WGe2 in I4/mmm was studied in r²SCAN, where its volume equals 15 Å³ per atom.
The (11-20) surface of GaAl3N4 in P3m1 (7.8 Å film) was studied in PBEsol, where its calculated band gap equals 2.4 eV. Measurements on Al0.75Ga0.25N (alloy, wurtzite, P63mc) find a band gap of 5.25 eV (film, 300 K, deep-UV photoluminescence).
Li3TlTe2Se in P4/mmm was studied in WC (remark: doubtful: it includes the strain energy of another functional's geometry), where its energy of mixing from Li3TlTe3 and Li3TlSe3 in the Pm-3m structure equals 19.08 meV/atom.
The (110) surface of SrCaPBr in P4/mmm (9.2 Å film) was studied in HSE06, where its ionization potential equals 3.7 eV.
Within PBEsol, the (11-20) face of In2NP in R3m (d_slab = 7.6 Å) is found to have a surface energy of 0.6 J/m².
Within PBEsol, a sheet of graphite (C) in P6_3/mmc (3 ML) (remark: doubtful) is found to have a work function of 4.4 eV. Experimentally, C (graphene, P63/mmc) has a work function of 4.39 eV (monolayer, threshold X-PEEM).
Within PBE, TiIrO4 in Cmmm is found to have a bulk modulus of 238 GPa.
TaNbWS6 in Cm was studied in r²SCAN+rVV10 (remark: doubtful), where its density of states within about 0.2 eV of the Fermi level equals 0.179 states/eV per atom.
Within PBE+D3(BJ), Bi3Te2Se in P3m1 is found to have a lattice constant a of 4.351 Å and a lattice constant c of 23.33 Å.
Within PBEsol, Ag3Al4 in I4/mmm is found to have a density of states within about 0.4 eV of the Fermi level of 0.304 states/eV per atom.
A sheet of InS was studied in optB86b-vdW, where its electron affinity equals 4.7 eV.
Y3Th in Pm-3m was studied in LDA, where its density of states within about 0.4 eV of the Fermi level equals 1.558 states/eV per atom.
TiMoN in Imma was studied in SevenNet-l3i5 (machine-learned potential) (remark: without LO-TO splitting), where its highest zone-center phonon frequency equals 604 cm⁻¹.
Within r²SCAN+rVV10, a sheet of Hf4PtS8TeSe is found to have an ionization potential of 5.3 eV.
Within revPBE, the (001) face of C49 TiSi2 in Cmcm (d_slab = 8.8 Å) is found to have a density of states within about 0.2 eV of the Fermi level of 0.334 states/eV per atom.
Within PET-OMat-S (machine-learned potential), Cd4MgHg3S4Se4 in P3m1 is found to have a bulk modulus of 48 GPa.
ordered Ta0.5Nb0.5N in Amm2 ((11-20) biaxial strain, ε_∥ = +3%) was studied in PBEsol, where its density of states within about 0.4 eV of the Fermi level equals 0.194 states/eV per atom.
CaZn2Si2 in Imm2 was studied in PBE, where its lattice constant a equals 4.088 Å, its lattice constant b equals 4.366 Å, its lattice constant c equals 10.34 Å, its density equals 4.086 g/cm³, its mean distance to the nearest neighbour equals 2.606 Å and its shortest distance between two atoms equals 2.411 Å.
The (110) face of SrHg in Pm-3m (d_slab = 8.5 Å) was studied in RPBE, where its density of states within about 0.2 eV of the Fermi level equals 0.620 states/eV per atom.
Within PBEsol, the (010) surface of MgZnO2 in Pmc21 (5.6 Å film) is found to have a surface energy of 1.2 J/m².
A neutral vacant Se site (Vac_Se) in Sr3SeTe2 in P-6m2 (24-atom host supercell) was studied in HSE03, where its calculated widest gap near the Fermi level equals 1.667 eV, its calculated gap between filled and empty levels equals 0.373 eV, its net spin moment of the cell equals 0.000 μB and its largest spin moment on one atom equals 0.000 μB.
Within GLLB-SC, a sheet of AlSe in C2/m (2 layers) is found to have a mean electron effective mass of 0.39 electron masses.
Neutral interstitial O (O_i) in K2TaNbO6 in P4/mmm (30-atom host supercell) was studied in HSE03, where its calculated widest gap near the Fermi level equals 1.843 eV, its calculated gap between filled and empty levels equals 1.843 eV, its net spin moment of the cell equals 2 μB and its largest spin moment on one atom equals 1.371 μB. Experiment gives undoped KTa0.5Nb0.5O3 (alloy) a band gap of 3.6 eV.
Within PBEsol, the (10-10) face of LiAuSn2 in P-3m1 (d_slab = 15.0 Å) is found to have a surface energy of 0.8 J/m².
Within r²SCAN, a sheet of MoSeTe in Cm (1L nanosheet) (remark: doubtful) is found to have an electron affinity of 3.6 eV.
Within MACE-MPA-0 (machine-learned potential), a neutral H interstitial defect (H_i) in L12 Ni3Fe in Pm-3m (Fe-rich limit, 32-atom supercell) is found to have a formation energy of 0.0 eV.
Within HSE06@PBE, a sheet of Janus SnSSe in P3m1 (1L nanosheet) (remark: doubtful) is found to have an electron affinity of 5.2 eV.
A substitutional Si impurity at the Sb site (Si_Sb) in B2SbAs in P-4m2 (substituted fraction x = 1/8) was studied in PBE (remark: doubtful), where its substitution energy equals -0.6 eV.
Within PBEsol, the (100) face of ordered Hf0.5Zr0.5Al3 in I4mm (d_slab = 9.9 Å) is found to have a calculated band gap of 0.0 eV.
Within PBE, the (110) face of Sc2CN in P4/mmm (d_slab = 11.5 Å) is found to have a mean distance to the nearest neighbour of 2.257 Å, a distance between the film's outermost nuclei of 9.269 Å and a shortest distance between two atoms of 2.165 Å.
Within HSE03, BC2N in Pmm2 is found to have a calculated band gap of 2.6 eV. As measured, BC2N (phase not stated) has a band gap of 2.0 eV.
The (001) face of high-temperature clinoenstatite (MgSiO3) (d_slab = 9.9 Å) was studied in PBE, where its mean distance to the nearest neighbour equals 1.695 Å, its distance between the film's outermost nuclei equals 8.459 Å and its shortest distance between two atoms equals 1.563 Å.